Computed values

DFT (PBEsol) run on MgZnGe2O6 (R3) finished: lattice constant a = 4.976 Å, lattice constant c = 13.84 Å
PW91 run on ZnIn2S4, neutral point defect V_Zn in a sheet, 28-atom cell (remark: doubtful: the moment doesn't fit the electron count, so bands are partly filled on this k-mesh) finished: calculated gap between filled and empty levels = 0.000 eV
HSE06@PBE run on InSe (R3m), sheet, 2 layers finished: electron affinity = 4.32 eV [observed: InSe (layered, R3m): electron affinity 4.45 eV (few layers)]
DFT (PBEsol) run on SnSi3 (Fmm2), (010) slab, 9.6 Å film, hydrogen-capped finished: ionization potential = 4.51 eV
HSEsol run on Ge-I, (111) slab, 16.6 Å film, hydrogen-capped finished: calculated smallest direct gap = 0.769 eV
DFT (PBEsol) run on CsRbNiF6 (F-43m) finished: lattice constant a = 8.665 Å
DFT (PBE) run on cinnabar-type CdTe, (10-10) slab, 5.3 Å film finished: electron affinity = 4.15 eV [observed: CdTe (F-43m): electron affinity 4.4 eV (approximate value)]
DFT-LDA run on marcasite-type NiSb2, (010) slab, 9.5 Å film finished: work function = 4.75 eV
DFT (PBEsol) run on CsCl-type AlPd, (110) slab, 10.8 Å film finished: surface energy = 1.38 J/m²
DFT (PBEsol) run on TiTaCo3Al3 (P-4m2), neutral point defect Al_Ti, 32-atom cell (remark: doubtful) finished: net spin moment of the cell = 0.097 μB, largest spin moment on one atom = 0.019 μB, spin polarisation near the Fermi level = -1.53 %
r²SCAN+D3(BJ) run on SnGeSe2S2 (P2/m) (remark: doubtful: it includes the strain energy of another functional's geometry) finished: formation energy = -0.37 eV per atom
LAK run on WMoAl10 (P312), point defect Pb_Al (site 3 of 5), 1 in 30 finished: density of states within about 0.4 eV of the Fermi level = 0.194 states/eV per atom
rev-vdW-DF2 run on BP (P-6m2), nanosheet, 1 layer finished: calculated smallest direct gap = 0.918 eV [observed: BP (F-43m): smallest direct gap 4.25 eV (film, photo- and electroreflectance)]
DFT (PBE) run on Ti3CN2 (P-3m1) finished: lattice constant a = 3.025 Å, lattice constant c = 7.412 Å
PET-OMAD-S (machine-learned potential) run on In3GaAs2Sb2 (Cm) finished: volume = 29.8 Å³ per atom
DFT (PBE) run on Cs6KRbBr4I4 (C2/m) (remark: doubtful: it includes the strain energy of another functional's geometry) finished: formation energy = -1.73 eV per atom
PET-MAD-S 1.6 (machine-learned potential) run on Al4N2SbP (Pm), neutral point defect P_Sb, 32-atom cell, from the pure elements finished: formation energy = -1.79 eV
DFT (PBEsol) run on Ni3Bi4 (C2/m), (001) slab, 16.3 Å film finished: mean distance to the nearest neighbour = 2.609 Å, distance between the film's outermost nuclei = 14.69 Å, shortest distance between two atoms = 2.536 Å
DFT (PBEsol) run on Cu6Zn (C2/m) finished: density of states within about 0.2 eV of the Fermi level = 0.294 states/eV per atom
r2SCAN meta-GGA run on WRuSi (P31m) finished: lattice constant a = 6.166 Å, lattice constant c = 3.808 Å
HSEsol run on ZnO, (110) surface slab, about 9 Å thick, with Mg for the outermost Zn finished: calculated band gap = 2.33 eV
DFT (PBEsol) run on Ta3Nb3C2N4 (Cm) (remark: doubtful: it includes the strain energy of another functional's geometry) finished: formation energy = -1.15 eV per atom
PBEsol+D3(BJ) run on MgO (Fm-3m), point defect P_O, 1 in 16 (remark: doubtful: it includes the strain energy of another functional's geometry) finished: substitution energy = 10.15 eV
PBE+D4 run on K2SeS2 (Cmc21) (remark: doubtful: it includes the strain energy of another functional's geometry) finished: energy of mixing from K2S3 and K2Se3 in the Cmc21 structure = -4.785 meV/atom